Computed values

When monoclinic Zn₄BeMgS₆ (space group #8) (ε_[100] = +2%, uniaxial) is calculated with HSE, the lattice constant a is 6.697 Å, the lattice constant b is 11.29 Å, the lattice constant c is 6.183 Å, the density is 3.461 g/cm³, the mean distance to the nearest neighbour is 2.260 Å and the shortest distance from S to its first shell of neighbours is 2.119 Å.

We ran GGA-PBEsol on monoclinic C₂₄H₁₄N₂O₂Se₂ (space group #14) (remark: doubtful) and found that its hole mass (harmonic mean over directions) is 4.139 m_e.

We ran HSE on hexagonal BiNaRb₂ (space group #194) and found that its volume is 44 Å³ per atom.

When rhombohedral ReLi₂O₃ (space group #167) is calculated with GGA-PBEsol (remark: not the ground state; doubtful), the largest spin moment on one atom is 0.561 μB.

When trigonal WAlInO₆ (space group #163) is calculated with r²SCAN, the lattice constant a is 4.992 Å, the lattice constant c is 9.193 Å, the density is 7.058 g/cm³, the mean distance to the nearest neighbour is 1.932 Å, the shortest distance from O to its first shell of neighbours is 1.897 Å and the longest distance from O to its first shell of neighbours is 1.922 Å.

We ran GGA-PBEsol on monoclinic Ru₃HfN₄ (space group #12) and found that its volume is 10 Å³ per atom.

We ran r²SCAN on Co4Ga (space group I4/m) (spins alternating (001) planes) (remark: doubtful: it relaxed to a cell whose proportions differ from the given one's by over 8%) and found that its density of states within about 0.4 eV of the Fermi level is 0.974 states/eV per atom, its largest spin moment on one atom is 1.611 μB and its energy relative to the ferromagnetic start is 217.2 meV per Co atom.

We ran GGA-PBEsol on CsScS2 (space group P63/mmc) (on the lattice of CsTmS2) and found that its bulk modulus is 32 GPa.

When Cs4CdIn2Cl12 (space group R-3m) is calculated with MS0, the calculated smallest direct gap is 2.444 eV.

We ran r²SCAN-L on In2AlPAs2 (space group Pm) and found that its median energy of the optical transitions is 4.091 eV.

We ran MS1 on monoclinic K₂N₂F (space group #12) and found that its density of states within about 0.2 eV of the Fermi level is 0.484 states/eV per atom.

We ran HSE on monoclinic GaAlO₃ (space group #15) ((001) in-plane biaxial strain of +1.6%, no out-of-plane cell relaxation) and found that its calculated smallest direct gap is 4.804 eV. As measured, GaAlO3 (alloy, R-3c) has a band gap of 6.45 eV (film, XPS energy-loss onset).